cubic AuLi₂Sn (No. 216), at 1.5 gigapascals / optB88-vdW / volume: 17.3 Å3/atom; vs experiment: AuLi2Sn (F-43m) at ambient pressure: volume 16.68 Å³/atom (diffraction)
rhombohedral ordered ZnS₀.₅Se₀.₅ (No. 160) / PBEsol / volume: 20.8 Å3/atom
rhombohedral ordered In₀.₄Ga₀.₆P₀.₂As₀.₈ (No. 160), at 6 gigapascals / PBEsol / volume: 22.5 Å3/atom
Hf3ZrO8 (Cmmm) / MACE-MPA-0 (machine-learned potential) / volume: 11.0 Å3/atom
rhombohedral BaO₆PbTi₂ (No. 160) / r2SCAN / volume: 12.8 Å3/atom
Al2Ru (Fm-3m) / PBE / volume: 16.8 Å3/atom
trigonal ordered AlP₀.₅Sb₀.₅ (No. 156), -1% [112̄0] uniaxial strain / PBEsol / volume: 24.4 Å3/atom
monoclinic MoReTe₈W₂ (No. 6) / PBE+D3(BJ) / volume: 24.5 Å3/atom
monoclinic Ba₂O₃Zn (No. 15) / PBEsol / volume: 17.0 Å3/atom; vs experiment: volume 17.36 Å³/atom (diffraction)
Na2Bi2S3Se (Imm2) / PBE / volume: 24.8 Å3/atom
InGaPSb (R3m) / MACE-MPA-0 (machine-learned potential) / volume: 28.0 Å3/atom
monoclinic B₆N₅P (No. 8), (010)-plane biaxial strain: -2% / r2SCAN+D3(BJ)-ATM / volume: 6.5 Å3/atom